DFT results

Measurements on unstrained Ba2ZrTiO6 (alloy, Pm-3m) find a band gap of 3.3 eV (diffuse reflectance). DFT-HSE06 predicts that Ba2ZrTiO6 (Pmm2) (-0.75% uniaxial strain along [001]) has a theoretical Eg of 3.85 eV.
HSE06@PBE gives Si2As3PO14 (#1) ((001) in-plane biaxial strain of +2%) a theoretical Eg of 4.42 eV.
HSEsol predicts that InGa3Se4 (indium gallium selenide) (#156) has a theoretical Eg of 1.27 eV.
DFT-PBE gives intermetallic Ru2PtNiAl4 (#166) a theoretical Eg of 0.00 eV.
PBE0@PBE gives Pb3SeO6 (#63) a theoretical Eg of 3.75 eV.
GFN1-xTB (tight binding) predicts that Ti3NbO8 (titanium niobium oxide) (#10) ((100) in-plane biaxial strain of +3%) has a theoretical Eg of 0.00 eV.
HSE06+D3(BJ) predicts that CdPbSeTe (P3m1) (on the lattice of CdHgSeTe) has a theoretical Eg of 0.80 eV.
LAK gives intermetallic AuAg (#187) a theoretical Eg of 0.00 eV.
DFT-HSE06 gives Y7GaN8 (yttrium gallium nitride) (#187) a theoretical Eg of 2.07 eV.
DFT (LDA) gives a sheet of WMoSTe3 a theoretical Eg of 1.27 eV.
DFT-HSE06 predicts that La2YAlO6 (lanthanum yttrium aluminum oxide) (#148) has a theoretical Eg of 6.30 eV.
GW (G0W0@PBE) gives ScAlN2 (P4/mmm) (+2% biaxial strain in the (110) plane, other dimensions held) a theoretical Eg of 1.77 eV.
DFT-PBEsol predicts that intermetallic Ag3Cu3Sn2 (#25) (-1.5% biaxial strain in (001), no Poisson relaxation) has a theoretical Eg of 0.00 eV.
When unstrained AlN (adamantine, P63mc) is measured, the band gap is 6.2 eV (300 K). DFT-PBEsol predicts that aluminum nitride ((10-10) in-plane biaxial strain of -1%) has a theoretical Eg of 4.05 eV.
DFT-PBEsol gives Hf4ZrN5 (R-3m) (-0.5% uniaxial strain along [11-20]) a theoretical Eg of 0.00 eV.
HSE03 predicts that MgZnHf2O6 (magnesium zinc hafnium oxide) (#146) has a theoretical Eg of 5.78 eV.
DFT-r2SCAN gives In3BiPAs3 (#38) a theoretical Eg of 0.00 eV.
DFT-PBE gives ScGaN2 (scandium gallium nitride) (#156) a theoretical Eg of 2.05 eV.
HSE06@PBE gives KLaHf2O6 (potassium lanthanum hafnium oxide) (#225) (under an applied pressure of 3 GPa) a theoretical Eg of 4.97 eV.
DFT-PBE predicts that L21 SnCuNi2 (-1.2% uniaxial strain parallel to [111]) has a theoretical Eg of 0.00 eV.
DFT-r2SCAN gives HfZrTaN3 (hafnium zirconium tantalum nitride) (#156) (under an applied pressure of 10 GPa) a theoretical Eg of 0.00 eV.
PBE0 predicts that Ga2NAs (#115) (remark: doubtful: the run may have ended in a false, metastable or unconverged electronic or spin state) has a theoretical Eg of 0.68 eV.
PW91 predicts that Ge3Si (#156) ((0001) in-plane biaxial strain of -1.5%) has a theoretical Eg of 0.21 eV.
In experiments on Cs2PbSnI6 (alloy, Pnma), the band gap is 1.35 eV (film, optical absorption onset). PBEsol+D3 gives Cs2PbSnI6 (cesium lead tin iodide) (#83) (under an applied pressure of 4 GPa) a theoretical Eg of 0.00 eV.
As measured, H2CdO2 (P-3m1) has a band gap of 4.45 eV (nanostructure, 40 nm, optical absorption). DFT-PBEsol predicts that H2CdO2 (#8) (-2% uniaxial strain parallel to [100]) has a theoretical Eg of 1.55 eV.
DFT-PBEsol predicts that orthorhombic zinc silicon nitride (#33) ((010) in-plane biaxial strain of +1%) has a theoretical Eg of 3.08 eV.
When unstrained KCl (phase not stated) is measured, the band gap is 8.5 eV (77 K). r²SCAN+D4 predicts that potassium chloride (with the lattice vectors of RbCl) has a theoretical Eg of 5.38 eV.
WC predicts that Sc3InAlN5 (C2/c) has a theoretical Eg of 1.04 eV.
PBE+SOC predicts that a 2D sheet of WMoTe4 (tungsten molybdenum telluride) has a theoretical Eg of 0.85 eV.
DFT-HSE06 gives Pt2AlO4 (platinum aluminum oxide) (#227) a theoretical Eg of 0.00 eV.
rev-vdW-DF2 gives Sn2MgO3 (tin magnesium oxide) (#129) (-2.25% biaxial strain in (001), no Poisson relaxation) a theoretical Eg of 0.91 eV.
In the lab, unstrained YB2 (P6/mmm) shows a band gap of 0 eV (metallic, no gap). DFT-PBEsol gives AlB2-type yttrium diboride (#191) (+2.4% biaxial strain in (0001), no Poisson relaxation) a theoretical Eg of 0.00 eV.